First-principles data

1. Cu2S (space group Cmcm): HSE06 volume 17 Å³ per atom; vs experiment: Cu2S (P43212): volume 15.02 Å³/atom (diffraction)
2. ordered Cu<sub>2</sub>ZnSnSe<sub>0.5</sub>S<sub>3.5</sub> (space group Pm, No. 6): PBEsol volume 20 Å³ per atom